Computed values

Q: What does LDA give for a two-dimensional structure of ZrTe2 (biaxially strained in plane by +1.5%)?
A: The lowest optical phonon at the zone centre (negative if imaginary) is 99.55 cm⁻¹.

Task: estimate the PBEsol result for Cu2GaAlO4 (Pnnm) (-1.5% biaxial strain in the (001) plane).
Answer: longest distance from Ga to its first shell of neighbours 1.973 Å and strain normal to the (001) plane 1.111 %

Task: estimate the PET-OMAD-S (machine-learned potential) result for Pd4Se3S5 (R3, No. 146) (ε_biax = -0.8% in the (0001) plane).
Answer: energy relative to the unstrained cell 0.814 meV/atom and mean in-plane stress, positive in tension -0.943 GPa

Q: What does SCAN give for a two-dimensional structure of CdI2?
A: The lowest optical phonon at the zone centre (negative if imaginary) is -46.84 cm⁻¹.

Q: What does PBE give for FeCo3PtNi3 (P4mm, No. 99) (+1% uniaxial strain parallel to [001])?
A: The theoretical band gap is 0.00 eV.

Q: What does PBE give for a two-dimensional structure of WTe2?
A: The electron affinity is 3.62 eV.

Q: What does rev-vdW-DF2 give for Cr2OTeI2 (Pmm2, No. 25)?
A: The net moment is 1.01 μB/atom.

Q: What does SCAN give for HfZr2TiO8 (P-42m) (remark: doubtful)?
A: The mean electron mass is 2.09 m_e.

Task: estimate the LDA result for Lu2GaScO6 (P-6m2, No. 187) (under uniaxial strain of +4.5% in the [1-100] direction, other dimensions fixed).
Answer: mean distance to the nearest neighbour 2.032 Å, shortest distance from Ga to its first shell of neighbours 1.878 Å and longest distance from Ga to its first shell of neighbours 2.070 Å

As measured, MgZn3O4 (alloy, P63mc) has a band gap of 3.83 eV (film, optical absorption).
Q: What does PBEsol give for MgZn3O4 (Cm, No. 8) (ε_biax = +3% in the (001) plane)?
A: The theoretical smallest direct gap is 1.018 eV.

Q: What does MACE-MPA-0 (machine-learned potential) give for Ag5CuGe2 (Pmm2, No. 25)?
A: The volume is 17.2 Å³/atom.

Q: What does r²SCAN give for Ta3Si5 (Pmmm) (on the lattice of Ta3As5)?
A: The density of states within about 0.2 eV of the Fermi level is 0.683 states/eV per atom.

Q: What does PBE give for TaSiC2 (P63mc, No. 186)?
A: The density is 7.782 g/cm³, the mean distance to the nearest neighbour is 1.969 Å, the lattice constant a is 3.213 Å, the lattice constant c is 11.13 Å and the mean distance from the Ta site to its 4 nearest neighbours is 2.085 Å.

Q: What does PBE give for a sheet of TiSSe (on the lattice of HfSSe) (remark: without LO-TO splitting)?
A: The top optical phonon is 298 cm-1.

Task: estimate the r²SCAN result for H2PbCo2As2O10 (C2/m, No. 12).
Answer: theoretical band gap 1.16 eV

Q: What does LDA give for YAl4GaN6 (P3m1)?
A: The volume is 11.5 Å³/atom.